formula	space group	experimental value	method	atomic volume [A^3/atom]
BaSi$_6$N$_8$	#44	-	r²SCAN+rVV10	11.9
andalusite (Al$_2$SiO$_5$)	-	volume = 10.71 Å³/atom (295 K, diffraction)	r2SCAN	10.7
Ca$_6$Si$_6$O$_{17}$(OH)$_2$	#2	-	r2SCAN	13.4
NiSnSb2	Immm	-	r2SCAN	23.9
post-perovskite CaPtO$_3$	-	volume = 11.40 Å³/atom (diffraction)	r2SCAN	11.4
BaMg$_2$S$_3$	#71	-	r2SCAN	23.1
W$_2$Si	#140	-	r2SCAN	14.4
Sc$_2$GeTe$_4$	#12	-	r2SCAN	30.1
AgBiS$_2$	#166	AgBiS2 (P-3m1): volume = 22.79 Å³/atom (diffraction)	r2SCAN	22.2
GdScSi	#139	-	r2SCAN	23.2
TlScSe2	R-3m	-	r²SCAN+rVV10	25.6
Zr$_8$N$_5$	#115	-	r2SCAN	15.0
Li$_2$CaGeO$_4$	#121	volume = 10.89 Å³/atom (diffraction)	r2SCAN	10.8
Y2VO5	C2/c	-	r²SCAN+U	14.0
AgBSe$_2$	#122	-	HSE06+D3	18.3
CsAgP2O6	P21/c	-	HSE06	17.1
GdFeO3-type BiMnO$_3$	-	-	r2SCAN	11.9
L12 Ti$_3$Al	#221	Ti3Al (P63/mmc): volume = 16.72 Å³/atom (300 K, diffraction)	r2SCAN	16.6
Cu$_4$MnSe$_4$	#12	-	r2SCAN	18.3
SbAsSe$_3$	#62	-	r²SCAN+rVV10	26.4
Dy$_3$Co$_6$Sn$_5$	#71	-	r2SCAN	18.5
ordered ThAs$_{0.2}$P$_{0.8}$	#71	-	r2SCAN	25.6
SrV$_4$O$_9$	#85	volume = 13.19 Å³/atom (diffraction)	r²SCAN+U	13.3
Sc2VO5	P1	Sc2VO5 (I-4): volume = 11.08 Å³/atom (296 K, diffraction)	HSE06	11.0